r2SCAN+D3(BJ) run on Sn5S3Se7 in P3m1, -1.5% biaxial strain in the (0001) plane finished: volume per atom = 24.8 A^3/atom
PET-OMat-S (machine-learned potential) run on Mg2Cd2Se3Te in Cm finished: shear modulus (VRH average) = 15.09 GPa, Hill-averaged Young's modulus = 40.37 GPa, isotropic Poisson ratio (VRH) = 0.338, polycrystalline longitudinal elastic wave velocity vl = 3.738 km s⁻¹, aggregate shear-wave velocity VS = 1.849 km s⁻¹, elastic Debye temperature θD = 198.8 K
PET-OMat-S+D3(BJ) (machine-learned potential) run on Ga₅PAs₄ in Cm, monoclinic finished: shear modulus (VRH average) = 39.92 GPa, Hill-averaged Young's modulus = 100.2 GPa, isotropic Poisson ratio (VRH) = 0.256, empirical-model Hv = 6.027 GPa, polycrystalline longitudinal elastic wave velocity vl = 4.909 km s⁻¹, aggregate shear-wave velocity VS = 2.813 km s⁻¹
GLLB-SC run on InP finished: hole conductivity effective mass (directional harmonic mean) = 0.157 m₀; vs experiment: hole mass 0.4 m_e (sphalerite)
GGA-PBE run on SnSi3O8 in R3m finished: theoretical energy band gap = 3.34 eV
GGA-PBEsol run on TaMn₂ in P6₃/mmc, hexagonal finished: DOS near EF (about ±0.4 eV) = 1.414 states/eV per atom
GGA-PBEsol run on GeInGaSe₄ in I4̄m2, tetragonal finished: total density of states (TDOS) at EF = 0.350 states/eV per atom
SevenNet-l3i5 (machine-learned potential) run on Ti₂S₃Te in R3̄m, rhombohedral finished: formation energy from the elements = -1.13 eV/atom
HSE run on RuCrCl₆, isolated sheet (remark: doubtful) finished: theoretical energy band gap = 0.00 eV
GGA-PBEsol run on HfWO5 in Pm, -1% biaxial strain in the (010) plane finished: lattice parameter along the a axis = 3.840 Å, length of lattice vector b = 3.797 Å, length of lattice vector c = 6.479 Å, density = 7.864 g/cm^3, avg. NN distance rNN = 1.891 Å, smallest first-neighbour distance of tungsten = 1.785 Å
LDA run on AuSbBr₄ in P2/m, monoclinic, under 1 GPa finished: lattice parameter along the a axis = 6.294 Å, length of lattice vector b = 3.942 Å, length of lattice vector c = 6.774 Å, density = 6.322 g/cm^3, avg. NN distance rNN = 2.730 Å, Au-site bond length averaged over the 6 nearest neighbours = 2.725 Å
GGA-PBEsol run on MgCdAl₄O₈ in F4̄3m, cubic finished: density = 4.390 g/cm^3, avg. NN distance rNN = 1.944 Å, lattice parameter along the a axis = 8.261 Å, Cd-site bond length averaged over the 4 nearest neighbours = 2.074 Å
GGA-PBEsol run on PdCd₃ in Pm3̄m, cubic, [001] axis strained uniaxially by +3% finished: volume per atom = 18.1 A^3/atom
SevenNet-l3i5 (machine-learned potential) run on CTi₃O₈ in P3m1, trigonal finished: min. optical phonon freq. at Γ (imag. as negative) = -163.7 cm^-1
GGA-PBEsol run on In2AlSb3 in I-4m2 finished: shear modulus (VRH average) = 23.24 GPa, Hill-averaged Young's modulus = 59.72 GPa, C11 = 82.26 GPa, C12 = 21.33 GPa, C13 = 35.73 GPa
GGA-PBE run on SrSnS3 in R3m, at 3 GPa finished: relative volume change = -5.399 %
r²SCAN run on NiAg in P-6m2 (remark: doubtful) finished: net magnetic moment μ = 0.26 Bohr magnetons per atom
r²SCAN run on GaAl₂As₃ in P3m1, trigonal finished: volume per atom = 22.9 A^3/atom
LDA run on trirutile-type MgTa₂O₆ (remark: doubtful: it includes the strain energy of another functional's geometry) finished: formation energy from the elements = -3.25 eV/atom
GGA-PBEsol run on BaK₂S₂ in P3̄m1, trigonal, [112̄0] axis strained uniaxially by +1% finished: strain energy per atom = 0.277 meV/atom, σ_uniaxial (tensile > 0) = 0.346 GPa
GGA-PBEsol run on InGaScAlO₆ in Cm, monoclinic finished: theoretical minimum direct band gap = 2.408 eV
PET-MAD-S 1.6 (machine-learned potential) run on GaBPSb in P3m1, trigonal, (101̄0) plane strained biaxially by +1.6% finished: strain energy per atom = 6.486 meV/atom, average in-plane stress (tensile positive) = 3.246 GPa
PBE+D3(BJ) run on InGaS₂ in P6̄m2, hexagonal, under 0.5 GPa (remark: doubtful) finished: mean clamped-ion dielectric constant = 6.953
r²SCAN run on YRh2Si2 in I4/mmm finished: lattice parameter along the a axis = 4.043 Å, length of lattice vector c = 9.948 Å, density = 7.167 g/cm^3, avg. NN distance rNN = 2.531 Å, smallest first-neighbour distance of silicon = 2.387 Å, maximum first-shell bond length around silicon = 2.436 Å; vs experiment: a = 4.018, c = 9.897 Å (powder, X-ray diffraction)
PBE+D3(BJ) run on AlB₃N₄ in Pmm2, orthorhombic, under 4 GPa finished: volume per atom = 9.4 A^3/atom
r²SCAN run on InF₃ in R3̄c, rhombohedral, under 5 GPa finished: lattice parameter along the a axis = 4.931 Å, length of lattice vector c = 14.75 Å, density = 5.513 g/cm^3, avg. NN distance rNN = 2.067 Å, smallest first-neighbour distance of fluorine = 2.067 Å, maximum first-shell bond length around fluorine = 2.067 Å; vs experiment: InF3 (R-3c) at ambient pressure: a = 5.41, c = 14.377 Å (diffraction); InF3 (hexagonal, R-3c) at ambient pressure: density 4.39 g/cm³ (298 K)
WC run on NiIn2 in P-3m1 finished: DOS near EF (about ±0.2 eV) = 0.618 states/eV per atom, mean carrier speed at the Fermi energy = 5.914 10⁵ m/s
GGA-PBE run on CrNb₂CN₂ in Immm, orthorhombic, (001) plane strained biaxially by +3.6% finished: net magnetic moment μ = 0.40 Bohr magnetons per atom
rev-vdW-DF2 run on ScBN₂ in P3̄m1, trigonal, in the AlBN₂ lattice finished: avg. NN distance rNN = 1.789 Å, Sc-site bond length averaged over the 3 nearest neighbours = 1.919 Å
PBE+D3(BJ) run on Au₅Sb in R32, rhombohedral finished: DOS near EF (about ±0.2 eV) = 0.274 states/eV per atom
GFN1-xTB (tight binding) run on spinel LiTi2O4 in Fd-3m finished: DOS near EF (about ±0.4 eV) = 0.500 states/eV per atom
PET-OMat-S (machine-learned potential) run on RuNbO₄ in Cmmm, orthorhombic finished: shear modulus (VRH average) = 78.13 GPa, Hill-averaged Young's modulus = 209.1 GPa, isotropic Poisson ratio (VRH) = 0.338, polycrystalline longitudinal elastic wave velocity vl = 7.187 km s⁻¹, aggregate shear-wave velocity VS = 3.555 km s⁻¹, elastic Debye temperature θD = 525.6 K